Computed values

r2SCAN meta-GGA gives Al1 As3 Ga4 Sb2 (space group #44) (P = 0.5 GPa) a volume of 24.9 Å³/atom.
SevenNet-l3i5 (machine-learned potential) predicts that Fe1 Ni3 Y4 (space group #139) has a volume of 19.4 Å³/atom.
GGA-PBEsol gives Al1 As3 Ga3 Sb1 (space group #160) a volume of 24.2 Å³/atom.
PET-OMat-S (machine-learned potential) gives Mo3 Nb4 W2 (space group #164) a volume of 16.9 Å³/atom.
PET-OMat-S (machine-learned potential) predicts that Pd5 Re1 Sn1 (space group #123) has a volume of 17.0 Å³/atom.
r2SCAN meta-GGA gives Co5 P5 Ta4 (space group #82) (P = 4 GPa) a volume of 14.4 Å³/atom.
r2SCAN meta-GGA gives Ru3 Ta1 (space group #25) a volume of 14.6 Å³/atom.
HISS gives Pd3Cd (space group P63/mmc) a volume of 16.0 Å³/atom.
HSE06 hybrid DFT gives As2 Si1 Zn1 (space group #33) a volume of 21.7 Å³/atom.
rVV10 predicts that alpha-tetrathiafulvalene (C6H4S4) (space group #14) has a volume of 13.6 Å³/atom. When C6H4S4 (P21/c) is measured, the volume is 13.85 Å³/atom (98 K, diffraction).
PET-OMat-S (machine-learned potential) gives Cd4 Hg2 Se1 Te5 (space group #8) (P = 2 GPa) a volume of 33.7 Å³/atom.
GFN1-xTB (tight binding) predicts that Pt4 S3 Se7 Ti1 (space group #156) (remark: doubtful: it relaxed to a cell whose proportions differ from the given one's by over 8%) has a volume of 17.6 Å³/atom.
BEEF-vdW gives Bi1 Cd1 Zn3 (space group #11) a volume of 21.5 Å³/atom.
PET-OMat-S (machine-learned potential) predicts that Co1 Fe1 Mn1 Ni1 (space group #160) ((0001) plane strained biaxially by +1.5%) has a volume of 11.1 Å³/atom.
PET-OMat-S (machine-learned potential) predicts that Co1 Sc1 Si2 Zr1 (space group #12) has a volume of 16.0 Å³/atom.
r2SCAN meta-GGA gives Cr6Al2GaB6 (space group C2/m) (+1% biaxial strain in the (100) plane) a volume of 9.5 Å³/atom.